AlLuH6 in R-3m, pressure: 2 GPa by r2SCAN → volume 7.8 Å³/atom
SnSi3O8 in C2 by MACE-MPA-0 (machine-learned potential) → energy of formation -2.60 eV/atom
C12H12N2Se2 in P-1 by PET-MAD-S 1.6+D3(BJ) (machine-learned potential) → energy of formation -0.01 eV/atom
C2H8AtN in C2/m by rVV10 (remark: doubtful) → hole mass (harmonic mean over directions) 1.510 m_e
Y3Au in Cmcm by r2SCAN → density of states within about 0.2 eV of the Fermi level 1.385 states/eV per atom
Cu2AgRu in P2/m, (001) biaxial strain, ε = +3.6% by OFR2 → density of states within about 0.2 eV of the Fermi level 0.555 states/eV per atom, mean Fermi velocity 4.365 10⁵ m/s, energy relative to the unstrained cell 35.96 meV/atom, mean in-plane stress, positive in tension 10.83 GPa
RuLa3Si in Pm-3m by PET-OMAD-S (machine-learned potential) → longitudinal speed of sound in a polycrystal 3.406 km/s, transverse speed of sound in a polycrystal 1.420 km/s, elastic Debye temperature 153.2 K
KNaCu2S2 in Pmma, Cm order with 57% unlike pairs by r2SCAN → volume 19.8 Å³/atom
boron iodide (BI3) in P6_3/m, pressure: 6 GPa by LDA → volume 26.9 Å³/atom; vs experimental value: BI3 (P63/m) at ambient pressure: volume = 38.48 Å³/atom (diffraction)
Al10GaInN10As2 in P1, under uniaxial strain of +3% in the [100] direction, other dimensions fixed by PBEsol → calculated band gap 0.00 eV
Ge2Hg2S3Te in Cm by PBEsol → mean distance from the Hg site to its 6 nearest neighbours 2.881 Å
Al2Ga3In2P7 in R3m, uniaxial strain ∥ [1-100]: +0.75% by MACE-MPA-0 (machine-learned potential) → energy relative to the unstrained cell 0.406 meV/atom, uniaxial stress, positive in tension 0.773 GPa